Simulation summary

ZrPtS2Se2, Cl substituting for Se (next to 1 Pt and 2 Zr) in a sheet, 25% Cl by PBEsol (remark: doubtful) → calculated widest DOS gap near the Fermi level EF 0.270 eV
ordered Mo0.5W0.5O3 (P4mm), hydrogen incorporated on the oxygen sublattice (next to 1 W), doped with 8.33% hydrogen by r2SCAN → calculated widest DOS gap near the Fermi level EF 0.700 eV, calculated ε(lowest unoccupied) − ε(highest occupied) 0.000 eV
3C-AlN, germanium incorporated on the aluminum sublattice, 1 of 27 replaced by r2SCAN → calculated widest DOS gap near the Fermi level EF 3.831 eV, calculated ε(lowest unoccupied) − ε(highest occupied) 0.000 eV [observed: undoped AlN (zincblende, F-43m): band gap 5.4 eV (298 K)]
BaNa2S2 (P-3m1), neutral S interstitial, 30-atom cell by HSE06@PBE → calculated widest DOS gap near the Fermi level EF 3.584 eV, calculated ε(lowest unoccupied) − ε(highest occupied) 3.584 eV
GeSiN2O (Cm) by HSE06 → calculated widest DOS gap near the Fermi level EF 5.208 eV, calculated ε(lowest unoccupied) − ε(highest occupied) 5.208 eV
Ga2AlP3 (Imm2) by PBEsol → calculated widest DOS gap near the Fermi level EF 1.477 eV, calculated ε(lowest unoccupied) − ε(highest occupied) 1.477 eV
ordered Ga0.25Al0.75N (P-43m), oxygen incorporated on the nitrogen sublattice, 1 of 16 replaced by PBEsol+D3(BJ) → calculated widest DOS gap near the Fermi level EF 2.963 eV, calculated ε(lowest unoccupied) − ε(highest occupied) 0.000 eV [observed: Ga0.25Al0.75N (alloy, wurtzite, P63mc): band gap 5.25 eV (film, 300 K, deep-UV photoluminescence)]
Ge2SiN4 (Cc) by B3LYP → calculated widest DOS gap near the Fermi level EF 4.581 eV, calculated ε(lowest unoccupied) − ε(highest occupied) 4.581 eV
ordered Mg0.5Zn0.5SiO3 (R3) by HSE06 → calculated widest DOS gap near the Fermi level EF 6.655 eV, calculated ε(lowest unoccupied) − ε(highest occupied) 6.655 eV
Al4Sb3P (P-42m), under -1% of biaxial strain in the (001) plane by HSE06@PBE → calculated widest DOS gap near the Fermi level EF 1.492 eV, calculated ε(lowest unoccupied) − ε(highest occupied) 1.492 eV
ordered Hf0.5Ti0.5O2 (Pc), neutral missing titanium atom, 24 atoms per supercell by HSE06 → calculated widest DOS gap near the Fermi level EF 1.701 eV, calculated ε(lowest unoccupied) − ε(highest occupied) 0.957 eV, cell spin magnetic moment 4 μB, highest spin moment of any atom 0.729 μB [observed: Hf0.5Ti0.5O2 (orthorhombic, Pbcn): optical gap 3.42 eV (nanostructure, nanocrystalline sputtered film, allowed indirect transition, optical transmission)]
MoTe2, atomically thin sheet by HSE06 → calculated widest DOS gap near the Fermi level EF 1.582 eV, calculated ε(lowest unoccupied) − ε(highest occupied) 1.582 eV
ordered Mg0.4Zn0.6O (C2/m), chlorine incorporated on the oxygen sublattice (site 1 of 3), 1 of 15 replaced by PBEsol → calculated widest DOS gap near the Fermi level EF 1.407 eV, calculated ε(lowest unoccupied) − ε(highest occupied) 0.000 eV [observed: Mg0.4Zn0.6O (alloy, wurtzite, P63mc): optical gap 4.35 eV (film, 298 K, direct-gap plot, excitonic edge, barrier layer, optical transmittance)]
3C-SiC by HSE06+D3(BJ) → calculated widest DOS gap near the Fermi level EF 2.253 eV, calculated ε(lowest unoccupied) − ε(highest occupied) 2.253 eV [observed: band gap 2.39 eV (3C)]
anti-bixbyite Mg3P2, germanium incorporated on the phosphorus sublattice (site 1 of 2), 1 of 16 replaced by revTPSS → calculated widest DOS gap near the Fermi level EF 0.835 eV, calculated ε(lowest unoccupied) − ε(highest occupied) 0.081 eV [observed: undoped Mg3P2 (Ia-3): band gap 1.6 eV (approximate value)]
paratellurite (TeO2), neutral missing oxygen atom, 24 atoms per supercell by HSE06 → calculated widest DOS gap near the Fermi level EF 2.413 eV, calculated ε(lowest unoccupied) − ε(highest occupied) 2.413 eV [observed: undoped TeO2 (P43212): band gap 3.69 eV (powder, 295 K, diffuse reflectance)]
TiSi3O8 (Immm), arsenic incorporated on the oxygen sublattice (site 2 of 3), 1 of 24 replaced by PBEsol → calculated widest DOS gap near the Fermi level EF 0.583 eV, calculated ε(lowest unoccupied) − ε(highest occupied) 0.101 eV
2H-MoS2 (P63/mmc) by LDA → calculated widest DOS gap near the Fermi level EF 0.802 eV, calculated ε(lowest unoccupied) − ε(highest occupied) 0.802 eV
ordered AlP0.375As0.625 (R3m), neutral missing aluminum atom (site 3 of 8), 48 atoms per supercell by PBEsol (remark: doubtful: the moment doesn't fit the electron count, so bands are partly filled on this k-mesh) → calculated widest DOS gap near the Fermi level EF 0.788 eV, calculated ε(lowest unoccupied) − ε(highest occupied) 0.000 eV
SiCO4 (C2221), N substituting for O (site 1 of 2), 12.5% N by HSE06@PBE → calculated widest DOS gap near the Fermi level EF 4.530 eV, calculated ε(lowest unoccupied) − ε(highest occupied) 2.887 eV, cell spin magnetic moment 1 μB, highest spin moment of any atom 0.295 μB
chalcopyrite MgSiN2 by r2SCAN → calculated widest DOS gap near the Fermi level EF 4.053 eV, calculated ε(lowest unoccupied) − ε(highest occupied) 4.053 eV [observed: MgSiN2 (wurtzite-type superstructure, orthorhombic, Pna21): band gap 5.6 eV (powder, X-ray absorption and emission spectroscopy)]
MgZn2O3 (Cm), neutral O vacancy (site 2 of 6), 36-atom cell by HSE06 → calculated widest DOS gap near the Fermi level EF 2.762 eV, calculated ε(lowest unoccupied) − ε(highest occupied) 2.762 eV [observed: MgZn2O3 (alloy, P63mc): band gap 3.99 eV (film, optical transmission)]
ordered Hf0.5Zr0.5O2 (P-4m2), antimony incorporated on the zirconium sublattice, 1 of 4 replaced by HSE06@PBE (remark: doubtful) → calculated widest DOS gap near the Fermi level EF 2.592 eV
SnTiS4 (P-3m1) by PBE+D3(BJ) → calculated widest DOS gap near the Fermi level EF 0.264 eV, calculated ε(lowest unoccupied) − ε(highest occupied) 0.264 eV
CdI2-type HfSe2, phosphorus incorporated on the selenium sublattice, 1 of 18 replaced by rev-vdW-DF2 → calculated widest DOS gap near the Fermi level EF 0.305 eV, calculated ε(lowest unoccupied) − ε(highest occupied) 0.000 eV [observed: undoped HfSe2 (CdI2 type, P-3m1): band gap 1.13 eV (indirect, optical absorption)]
Li2BaMgP2O8 (P-3) by HSE06@PBE → calculated widest DOS gap near the Fermi level EF 7.842 eV, calculated ε(lowest unoccupied) − ε(highest occupied) 7.842 eV
Sc5AlN6 (C2/m), hafnium incorporated on the scandium sublattice (site 1 of 3), 1 of 10 replaced by r2SCAN → calculated widest DOS gap near the Fermi level EF 0.520 eV, calculated ε(lowest unoccupied) − ε(highest occupied) 0.000 eV
ordered Mg0.5Hg0.5Se (P3m1) by rSCAN → calculated widest DOS gap near the Fermi level EF 0.744 eV, calculated ε(lowest unoccupied) − ε(highest occupied) 0.744 eV
stishovite (SiO2) (P42/mnm) by GLLB-SC → calculated widest DOS gap near the Fermi level EF 8.618 eV, calculated ε(lowest unoccupied) − ε(highest occupied) 8.618 eV [observed: optical gap 8.75 eV (single crystal, 290 K, optical absorption threshold)]
SnSi2 (Cm) by PBE → calculated widest DOS gap near the Fermi level EF 0.214 eV, calculated ε(lowest unoccupied) − ε(highest occupied) 0.214 eV
ordered Cd0.5Zn0.5S0.2Te0.8 (P1), magnesium incorporated on the zinc sublattice (site 1 of 5), 1 of 10 replaced by PBE+D3 → calculated widest DOS gap near the Fermi level EF 0.548 eV, calculated ε(lowest unoccupied) − ε(highest occupied) 0.548 eV
InGaZnO4 (R3m), neutral indium antisite on the zinc site, 28 atoms per supercell by PBEsol → calculated widest DOS gap near the Fermi level EF 1.210 eV, calculated ε(lowest unoccupied) − ε(highest occupied) 0.000 eV [observed: undoped InGaZnO4 (phase not stated): band gap 3.4 eV]